{"compound": "RbAgO", "space_group": "#139", "system": "-1% equibiaxial strain in (100)", "method": "PBE0@PBE", "calculated minimum direct band gap [eV]": 3.698}
{"compound": "ordered Mg0.5Cd0.5Cl2", "system": "atomically thin sheet", "method": "HSE06@PBE", "calculated minimum direct band gap [eV]": 5.773}
{"compound": "Ag3PS4", "space_group": "#31", "system": "+3.6% equibiaxial strain in (001)", "experiment": "unstrained Ag3PS4 (Pmn21): band gap = 2.43 eV (powder, diffuse reflectance)", "method": "HSE06@PBE", "calculated minimum direct band gap [eV]": 2.138}
{"compound": "Cd3HgSe2Te2", "space_group": "#25", "system": "-3% equibiaxial strain in (001)", "method": "PBE+D3", "remark": "doubtful: the gap is so narrow that the bands may be crossed or inverted", "calculated minimum direct band gap [eV]": 0.107}
{"compound": "wurtzite GaAs", "space_group": "P63mc", "system": "-2% biaxial strain in the (10-10) plane", "experiment": "unstrained GaAs (sphalerite, F-43m): band gap = 1.43 eV (at Γ)", "method": "GGA-PBEsol", "calculated minimum direct band gap [eV]": 0.434}
{"compound": "SrO", "space_group": "Fm-3m", "system": "on the lattice of BaO", "experiment": "unstrained SrO (NaCl structure, Fm-3m): smallest direct gap = 5.79 eV (2 K, at X)", "method": "LDA", "calculated minimum direct band gap [eV]": 2.228}
{"compound": "GaN", "space_group": "#194", "experiment": "GaN (wurtzite, P63mc): band gap = 3.42 eV", "method": "GW (G0W0@PBE)", "calculated minimum direct band gap [eV]": 2.680}
{"compound": "Sn2GeSeTe2", "space_group": "#156", "system": "+3% shear, axes [1-100] and [0001]", "method": "PBE0@PBE", "calculated minimum direct band gap [eV]": 1.001}
{"compound": "ordered Ge0.5Si0.5O2", "space_group": "#65", "system": "in the unit cell of HfSiO4", "method": "HSE06@PBE", "calculated minimum direct band gap [eV]": 2.460}
{"compound": "ZrSi5N8", "space_group": "#6", "method": "r²SCAN", "calculated minimum direct band gap [eV]": 3.201}
{"compound": "InGaPAs", "space_group": "#160", "method": "GGA-PBEsol", "calculated minimum direct band gap [eV]": 0.313}
{"compound": "tetragonal PbTiO3", "system": "+1.5% equibiaxial strain in (001)", "method": "GW (G0W0@PBE)", "calculated minimum direct band gap [eV]": 3.412}
{"compound": "γ-Ca2SiO4", "space_group": "#62", "system": "+2% equibiaxial strain in (100)", "method": "LDA", "calculated minimum direct band gap [eV]": 4.086}
{"compound": "Be2ZnF6", "space_group": "#21", "system": "+0.8% equibiaxial strain in (001)", "method": "HSE06@PBE", "calculated minimum direct band gap [eV]": 8.440}
{"compound": "ScInAl2N4", "space_group": "#10", "system": "-1% equibiaxial strain in (001)", "method": "GGA-PBE", "calculated minimum direct band gap [eV]": 1.913}
{"compound": "AuScCl4", "space_group": "#12", "method": "vdW-DF-C09", "calculated minimum direct band gap [eV]": 1.156}